[r²SCAN] Tl₃Sb₂AsTe₆ [C2/m]: average volume per atom = 33.1 Å³ per atom
[PBEsol] Cd₅HgS₃Te₂Se [Cm]: average volume per atom = 28.4 Å³ per atom
[r²SCAN] Cs₆K₄CuAgSb₄ [P2/m]: average volume per atom = 41.1 Å³ per atom
[SevenNet-0 (machine-learned potential)] Ni₂MnFe [C2]: average volume per atom = 11.1 Å³ per atom
[MACE-MPA-0 (machine-learned potential)] Al₂GeO₅ [Pnnm]: average volume per atom = 11.7 Å³ per atom
[PET-OMat-S (machine-learned potential)] Zn₂Al₃MnS₈ [R3̄m]: average volume per atom = 18.2 Å³ per atom
[SevenNet-0 (machine-learned potential)] YCuOSe [P4/nmm]: average volume per atom = 16.6 Å³ per atom
[r²SCAN] Zr2AuAl2 [P4/mbm]: average volume per atom = 18.8 Å³ per atom
[r²SCAN] Li₂MgCoN₂ [R3m] (remark: not the ground state): average volume per atom = 9.7 Å³ per atom
[PBEsol] A15 Nb₃Ge [Pm3̄n]: average volume per atom = 16.6 Å³ per atom; vs measured: volume = 17.25 Å³/atom (diffraction)
[rev-vdW-DF2] SnZnSSe [R3m]: average volume per atom = 26.1 Å³ per atom
[MACE-MPA-0 (machine-learned potential)] ordered FeSi₀.₂₅Ge₀.₇₅ [Im3̄m]: average volume per atom = 11.3 Å³ per atom